Calculated properties

We ran r2SCAN on TlKRb<sub>2</sub>I<sub>4</sub> in P2/m and found that its frequency of the lowest Γ-point optical mode (negative values denote imaginary frequencies) is 23.43 cm⁻¹, its average ε<sub>∞</sub> is 3.126 and its orientationally averaged refractive index in the long-wavelength limit is 1.768.
We ran PET-MAD-S 1.6 (machine-learned potential) on YTaAl4 in F-43m and found that its frequency of the lowest Γ-point optical mode (negative values denote imaginary frequencies) is 129.0 cm⁻¹.
We ran PET-OMat-S (machine-learned potential) on IrRh<sub>3</sub> in Pm-3m (+3% uniaxial deformation along [001]) and found that its frequency of the lowest Γ-point optical mode (negative values denote imaginary frequencies) is 127.1 cm⁻¹.
We ran PBEsol on Pt<sub>2</sub>YSc in P4/mmm and found that its frequency of the lowest Γ-point optical mode (negative values denote imaginary frequencies) is 69.17 cm⁻¹, its ρ<sub>ab</sub> (phonon-limited, 300 K) is 15.51 μΩ-cm, its phonon-limited resistivity along the c axis at room temperature is 18.15 μΩ-cm, its electron-phonon coupling strength λ is 0.564 and its electron mean free path (EMFP) at room temperature is 5.923 nm.
When GaAl2B2N5 in Imm2 (at 4 GPa) is calculated with r2SCAN, the frequency of the lowest Γ-point optical mode (negative values denote imaginary frequencies) is 185.5 cm⁻¹, the average lattice thermal conductivity at room temperature is 55.30 W/m-K and the mean phonon thermal conductivity κ<sub>ph</sub> at room temperature, excluding phonon-isotope scattering is 57.75 W/m-K.
We ran r2SCAN on Pb2LaTaO6 in R-3 and found that its frequency of the lowest Γ-point optical mode (negative values denote imaginary frequencies) is 41.82 cm⁻¹.
We ran r2SCAN on VRh3 in Pm-3m (-1.2% uniaxial strain along [001]) and found that its frequency of the lowest Γ-point optical mode (negative values denote imaginary frequencies) is 128.9 cm⁻¹.
We ran SevenNet-0+D3(BJ) (machine-learned potential) on magnesium metagermanate (MgGeO<sub>3</sub>) in P2<sub>1</sub>/m (biaxially strained by +3.6% in the (001) plane, cell otherwise fixed) and found that its frequency of the lowest Γ-point optical mode (negative values denote imaginary frequencies) is 80.12 cm⁻¹.
We ran SevenNet-l3i5 (machine-learned potential) on PdBaGe<sub>3</sub> in I4mm (-2% uniaxial deformation along [110]) and found that its frequency of the lowest Γ-point optical mode (negative values denote imaginary frequencies) is 59.74 cm⁻¹.
When MgCd4ZnTe6 in P3m1 is calculated with PBEsol, the frequency of the lowest Γ-point optical mode (negative values denote imaginary frequencies) is 18.61 cm⁻¹.
We ran CHGNet 0.3.0 (machine-learned potential) on Ti<sub>6</sub>SeO<sub>5</sub> in P-62m (biaxially strained by +2% in the (10-10) plane, cell otherwise fixed) and found that its frequency of the lowest Γ-point optical mode (negative values denote imaginary frequencies) is 72.15 cm⁻¹.
We ran r2SCAN on TiP-type molybdenum monocarbide and found that its frequency of the lowest Γ-point optical mode (negative values denote imaginary frequencies) is 147.4 cm⁻¹.
When SrTiSb in I4/mmm is calculated with r2SCAN (remark: doubtful: a missing or small moment may come from starting with too little spin, or none), the frequency of the lowest Γ-point optical mode (negative values denote imaginary frequencies) is 79.87 cm⁻¹.
As measured, HgTe (F-43m) has a thermal conductivity of 2 W/(m K) (298 K, undoped). As measured, unstrained HgTe (F-43m) has a thermal conductivity of 2.5 W/(m K) (300 K). We ran PET-MAD-S 1.6+D3(BJ) (machine-learned potential) on zinc-blende mercury telluride ((001) biaxial strain, ε = -2.4%) and found that its frequency of the lowest Γ-point optical mode (negative values denote imaginary frequencies) is 106.8 cm⁻¹, its average lattice thermal conductivity at room temperature is 1.179 W/m-K, its basal-plane (⊥ c) lattice thermal conductivity at room temperature is 1.137 W/m-K, its c-axis lattice thermal conductivity at room temperature is 1.264 W/m-K and its mean phonon thermal conductivity κ<sub>ph</sub> at room temperature, excluding phonon-isotope scattering is 1.183 W/m-K.
We ran SevenNet-l3i5 (machine-learned potential) on HgMg<sub>3</sub>O<sub>4</sub> in P4/mmm and found that its frequency of the lowest Γ-point optical mode (negative values denote imaginary frequencies) is -181.1 cm⁻¹.
When SnAg<sub>2</sub>BaS<sub>2</sub>Se<sub>2</sub> in C2 ((001) biaxial strain, ε = -2%) is calculated with HSE06, the frequency of the lowest Γ-point optical mode (negative values denote imaginary frequencies) is 39.88 cm⁻¹.